Computed values

PET-OMat-S (machine-learned potential) run on tetragonal FePt2Pd [#123] (remark: not the ground state) finished: lowest zone-center optical phonon frequency (negative if imaginary) = 100.4 1/cm
r²SCAN run on monoclinic Ta3NbN4 [#5], +1.12% shear strain between [010] and [100] finished: theoretical energy gap = 0.65 eV
r2SCAN+rVV10 run on rhombohedral InScZnO4 [#160], on the lattice of InGaZnO4 finished: theoretical energy gap = 2.57 eV
GGA-PBE run on monoclinic BiFe2SbO6 [#8], +2% biaxial strain in the (100) plane, other dimensions held finished: mean nearest-neighbour distance = 1.973 angstrom, shortest Sb–neighbor distance in the first coordination shell = 2.053 angstrom, first-shell Sb bond distance (max.) = 2.090 angstrom
GW (G0W0 from PBEsol) run on wurtzite beryllium telluride [#186], -2.25% biaxial strain in the (0001) plane, other dimensions held finished: theoretical direct band gap = 4.010 eV; vs experiment: unstrained BeTe (F-43m): smallest direct gap 4.2 eV
GFN1-xTB (tight binding) run on hexagonal AlB5P6 [#189], at 4 GPa finished: mean atomic volume = 15.4 Å³/atom
DFT-LDA run on TiAl3N4 [P-43m] finished: mean atomic volume = 10.6 Å³/atom
PBE+D3(BJ) run on rhombohedral Bi2Te2Se [#160], -1.6% uniaxial strain along [1-100] finished: average transverse strain = 0.545 %
r²SCAN run on monoclinic Ti4PtNi3Si4 [#6], +2.4% biaxial strain in the (001) plane, other dimensions held finished: E(ε) − E(0) = 19.48 meV per atom, mean in-plane stress (negative in compression) = 9.169 GPa
vdW-DF run on tetragonal Ti2PdZn [#123] finished: N(E) within ~0.2 eV of EF = 1.184 states/eV per atom, average vF = 2.520 10⁵ m/s
DFT-LDA run on zirconium nitride bromide, sheet, -2% biaxial strain in its plane finished: mean nearest-neighbour distance = 2.301 angstrom, separation of the outermost nuclei along the surface normal = 5.983 angstrom, shortest Br–neighbor distance in the first coordination shell = 2.714 angstrom, first-shell Br bond distance (max.) = 2.714 angstrom
GGA-PBEsol run on monoclinic Fe2InP [#4], -2.4% biaxial strain in the (100) plane finished: length of lattice vector a = 4.661 angstrom, unit cell dimension b = 4.589 angstrom, lattice parameter c = 4.970 angstrom, D_calc = 8.074 g/cm^3, mean nearest-neighbour distance = 2.271 angstrom, shortest Fe–neighbor distance in the first coordination shell = 2.157 angstrom
GGA-PBE run on tetragonal Ga2Al2PAs3 [#115] finished: mean atomic volume = 23.1 Å³/atom
r²SCAN run on cubic rubidium bromide [#221], -2% biaxial strain in the (001) plane finished: theoretical direct band gap = 5.344 eV; vs experiment: unstrained RbBr (Fm-3m): band gap 7.2 eV
vdW-DF run on monoclinic zinc metasilicate [#12] finished: me* = 0.37 m_e
WC run on MnFeNi6 [P4/mmm] finished: N(E) within ~0.2 eV of EF = 0.779 states/eV per atom, spin polarization P close to the Fermi level = -28.05 %, largest single-site spin moment (m_max) = 3.147 μ_B